Calculated properties

Task: estimate the PBE result for Cs2LiVS4 [Fddd] (+2.4% uniaxial strain along [010]).
Answer: calculated Eg^dir 1.647 eV

Q: What does r2SCAN give for orthorhombic V2AlO4 [Imma]?
A: The cell volume per atom is 10.3 Å³ per atom.
As measured, V2AlO4 (Fd-3m) has a volume of 9.82 Å³/atom (diffraction).

Q: What does PBE give for orthorhombic In2GaNAs2 [Imm2] ((010) in-plane biaxial strain of +2.4%)?
A: The electronic density of states near the Fermi level (within about 0.2 eV) is 0.104 states/eV per atom, the energy relative to the unstrained structure is 9.100 meV/atom and the average in-plane normal stress (+ tensile, − compressive) is 2.705 GPa.

Q: What does Stillinger-Weber (force field) give for trigonal Hg3Zn3STe5 [P3m1]?
A: The cell volume per atom is 29.4 Å³ per atom.

Q: What does PBE give for orthorhombic Hg2MgTe3 [Imm2]?
A: The ΔEf is -0.39 eV per atom.

Task: estimate the MACE-MPA-0 (machine-learned potential) result for cubic WSeO6 [Fm-3m].
Answer: θD from the mean sound velocity 625.2 K

Q: What does PBE give for NiAs-type MoN [P63/mmc] (+0.5% biaxial strain in the (0001) plane)?
A: The cell volume per atom is 10.1 Å³ per atom.
In the lab, unstrained MoN (P63mc) shows a volume of 10.01 Å³/atom (diffraction).

Task: estimate the MACE-MPA-0+D3(BJ) (machine-learned potential) result for tetragonal La2Ag2Hf3O10 [I4/mmm].
Answer: ΔEf -3.03 eV per atom